DFT results

1. NiO (space group Fm-3m), +1.6% biaxial strain in the (110) plane, other dimensions held: PBE (remark: not the ground state) nearest-neighbor distance averaged over all atoms 2.125 Å, shortest bond length from Ni to its first coordination sphere 2.125 Å, longest Ni–neighbour distance in the first coordination sphere 2.142 Å
2. rhombohedral Sc$_{2}$Ag$_{5}$Al (space group #166), -2% uniaxial strain parallel to [11$\bar{2}$0]: MACE-MPA-0 (machine-learned potential) volume 18.5 Å^3/atom
3. tetragonal CsO2 (space group I4/mmm), at 0.5 GPa: PBEsol electronic density of states near the Fermi level (within about 0.2 eV) 2.058 states/eV per atom, Fermi-surface average of v$_{F}$ 1.023 10⁵ m/s
4. L11 NiCu: PBEsol (remark: doubtful) electronic density of states near the Fermi level (within about 0.2 eV) 0.856 states/eV per atom
5. hexagonal CaTe (calcium monotelluride) (space group #194): vdW-DF-C09 theoretical smallest direct gap 1.901 eV
6. rhombohedral AgCrSe$_{2}$ (silver chromium diselenide) (space group #160), (11$\bar{2}$0) in-plane biaxial strain of +3%: PBE+U magnetic moment 0.75 μB per atom; vs experiment: unstrained AgCrSe2 (hexagonal delafossite-type, polar R3m): saturation moment per atom 0.7 μB (single crystal, in a saturating field, pulsed-field magnetization)
7. vacancy-ordered double perovskite caesium hafnium iodide, (110) in-plane biaxial strain of +1%: RPBE E(ε) − E(0) 0.208 meV/atom, average in-plane normal stress (+ tensile, − compressive) 0.070 GPa
8. monoclinic SnSi$_{3}$C$_{4}$ (space group #8): PBEsol heat of formation 0.09 eV per atom
9. monoclinic FeNi$_{5}$O$_{6}$ (space group #12), (001) in-plane biaxial strain of -1%: PBE (remark: not the ground state) longest Fe–neighbour distance in the first coordination sphere 2.147 Å, (001) out-of-plane strain 1.128 %
10. MgZnF4 (space group Cmmm), -1.6% uniaxial strain along [010]: LDA volume 10.6 Å^3/atom
11. PbC3 (space group P-4m2), on the lattice of GeC3: PET-OMAD-S (machine-learned potential) G$_{VRH}$ 90.00 GPa, Hill Young's modulus E$_{H}$ 253.8 GPa, C11 581.3 GPa, C12 420.1 GPa, C13 423.6 GPa, C33 530.4 GPa
12. cubic MnNiS$_{2}$ (space group #227): LDA magnetic moment 0.72 μB per atom
13. GaAs (gallium(III) arsenide), (001) in-plane biaxial strain of +3%: PBE (remark: doubtful: so small a gap may close between the k-points) theoretical energy band gap 0.04 eV; vs experiment: unstrained GaAs (sphalerite, F-43m): band gap 1.42 eV (298 K)
14. ZnSiO3 (space group Imm2), +1.2% uniaxial strain along [100]: rigid-ion Morse (force field) E(ε) − E(0) 1.121 meV/atom, uniaxial normal stress (compression negative) 3.233 GPa
15. cubic VGe$_{3}$ (space group #223), +0.75% uniaxial strain parallel to [111]: PBEsol unit-cell edge length a 5.014 Å, density ρ 7.082 g cm⁻³, nearest-neighbor distance averaged over all atoms 2.578 Å, shortest bond length from Ge to its first coordination sphere 2.507 Å, longest Ge–neighbour distance in the first coordination sphere 3.087 Å, average lateral strain -0.389 %
16. trigonal GeSi$_{5}$C$_{5}$Sn (space group #156), (0001) in-plane biaxial strain of +0.5%: PBE electronic density of states near the Fermi level (within about 0.4 eV) 0.117 states/eV per atom, E(ε) − E(0) 0.599 meV/atom, average in-plane normal stress (+ tensile, − compressive) 1.346 GPa
17. rhombohedral AuLi$_{7}$O$_{4}$ (space group #166), external pressure of 4 GPa: MACE-MPA-0 (machine-learned potential) volume 12.3 Å^3/atom
18. zinc-blende aluminium phosphide (space group #216), -1.5% uniaxial strain parallel to [001]: PBE (remark: without LO-TO splitting) highest-frequency Γ mode without LO–TO splitting 430 cm-1; vs experiment: unstrained AlP (F-43m): zone-centre TO phonon 54.6 meV, or 440 cm⁻¹ (300 K)
19. trigonal WNb$_{3}$Se$_{2}$Te$_{6}$ (space group #156): r²SCAN theoretical energy band gap 0.00 eV
20. cubic KRbInLiCl$_{6}$ (space group #216): PET-OMat-S (machine-learned potential) bulk modulus K 22 GPa
21. orthorhombic TaNbAsP (space group #44), strained +4.5% in shear between [001] and [010]: PBEsol nearest-neighbor distance averaged over all atoms 2.532 Å, shortest bond length from Nb to its first coordination sphere 2.514 Å, longest Nb–neighbour distance in the first coordination sphere 2.597 Å
22. orthorhombic RuAg$_{3}$ (space group #65): PW91 magnetic moment 0.20 μB per atom
23. rhombohedral silver bismuth diselenide (space group #166): PBE unit-cell edge length a 4.196 Å, c 19.84 Å, density ρ 7.819 g cm⁻³, nearest-neighbor distance averaged over all atoms 2.909 Å, shortest bond length from Se to its first coordination sphere 2.884 Å, longest Se–neighbour distance in the first coordination sphere 2.983 Å; vs experiment: a = 4.165, c = 19.793 Å (diffraction); AgBiSe2 (P-3m1): density 7.95 g/cm³ (300 K, X-ray density)
24. trigonal W$_{2}$S$_{3}$Se (space group #164): GFN1-xTB (tight binding) volume 17.5 Å^3/atom
25. hcp elemental iron (space group #194), [11$\bar{2}$0] axis strained by +3%, remaining dimensions unchanged: rSCAN (remark: doubtful) electronic density of states near the Fermi level (within about 0.2 eV) 1.251 states/eV per atom, Fermi-surface average of v$_{F}$ 3.572 10⁵ m/s
26. monoclinic In$_{3}$Na$_{5}$O$_{4}$ (space group #12): SevenNet-0 (machine-learned potential) volume 18.6 Å^3/atom
27. trigonal CuInBr$_{4}$ (space group #156): PBE+D3(BJ) volume 25.9 Å^3/atom
28. orthorhombic PbZrO$_{3}$ (lead zirconium oxide) (space group #38), (001) in-plane biaxial strain of +1.2%: HSEsol theoretical smallest direct gap 3.858 eV
29. FeB-type titanium monosilicide (space group #62), -2% uniaxial strain parallel to [100]: MACE-MPA-0 (machine-learned potential) E(ε) − E(0) 2.537 meV/atom, uniaxial normal stress (compression negative) -2.796 GPa
30. monoclinic Hg$_{2}$ZnSSe$_{2}$ (space group #8): Stillinger-Weber (force field) lowest zone-centre optic mode frequency (negative when imaginary) 60.05 cm-1
31. Nd2CuO4 (space group I4/mmm), +1.5% uniaxial strain along [001], other dimensions held: LDA magnetic moment 0.80 μB per atom
32. orthorhombic TiSiO$_{4}$ (titanium orthosilicate) (space group #65): PBEsol heat of formation -2.90 eV per atom